Calculated properties

## tetragonal Pt2Cu (space group I4/mmm), (001) face, slab thickness = 11.2 Å
DFT-r2SCAN results
mean distance to the nearest neighbour: 2.626 Å
distance between the film's outermost nuclei: 9.153 Å
shortest distance between two atoms: 2.614 Å

## monoclinic IrRhAl6 (space group C2/m)
DFT (LDA) results
remark: doubtful: it includes the strain energy of another functional's geometry
energy of mixing from IrAl3 and RhAl3 in the P63/mmc structure: 2.279 meV/atom

## HfIr6Si4 (space group P-6m2), neutral Ir vacancy (11-fold site), 33-atom cell, from the pure elements
PET-OMat-S (machine-learned potential) results
formation energy: 1.52 eV

## LaCuO3 (space group Pbcm), (010) surface, 12.6 Å film
DFT-HSE06 results
electron affinity: 3.63 eV

## rhombohedral CaRuGa2 (space group R-3m)
PET-MAD-S 1.6 (machine-learned potential) results
remark: without LO-TO splitting
highest zone-center phonon frequency: 222 cm⁻¹

## trigonal CdGeTeO6 (space group P312), (11-20) face, slab thickness = 5.1 Å
DFT-PBEsol results
calculated smallest direct gap: 1.414 eV

## orthorhombic Y3Ir (space group Pnma), (010) face, slab thickness = 13.8 Å
DFT-r2SCAN results
work function: 2.87 eV

## NiCu3Al2 (space group P3m1), Zn substituting for Al (site 1 of 4), 25% Zn
DFT-PBEsol results
remark: doubtful: the cells may be in different spin or electronic states, so their differences needn't come from the stated change
density of states within about 0.4 eV of the Fermi level: 0.512 states/eV per atom
net spin moment of the cell: 0.162 μB

## hexagonal MnCuGa (space group P-62m), (10-10) face, slab thickness = 20.1 Å
DFT-PBEsol results
surface energy: 1.67 J/m²

## CaZn2Sb2 (space group Amm2), (110) surface, 12.2 Å film
DFT-PBEsol results
remark: doubtful: the cells may differ in a second way, such as a distortion that only some of them made, so their differences needn't come from the stated change
surface energy: 0.74 J/m²

## monoclinic Cd2SnO4 (space group C2/m)
DFT-PBEsol results
volume: 13.4 Å³ per atom
experiment: Cd2SnO4 (Pbam): volume 12.51 Å³/atom (diffraction)

## MnFe7Pt3Ni3 (space group P4mm)
WC results
density of states within about 0.4 eV of the Fermi level: 0.871 states/eV per atom
spin polarisation near the Fermi level: -32.33 %
largest spin moment on one atom: 2.958 μB

## cubic LiScNiSi (space group F-43m), neutral Ni monovacancy (V(Ni)), relative to the pure elements, supercell of 32 atoms
MS2 results
remark: doubtful: it includes the strain energy of another functional's geometry
formation energy: 1.65 eV

## tetragonal Ca2La4As3N2 (space group I4/mmm), neutral La monovacancy (V(La)), supercell size: 33 atoms
DFT-r2SCAN results
density of states within about 0.4 eV of the Fermi level: 0.065 states/eV per atom

## monoclinic In4Sb2Te9 (space group C2/m)
PBEsol+D3(BJ) results
density of states within about 0.4 eV of the Fermi level: 0.318 states/eV per atom

## trigonal Hf2SnSe6 (space group P-31m)
HSE12 results
calculated smallest direct gap: 1.450 eV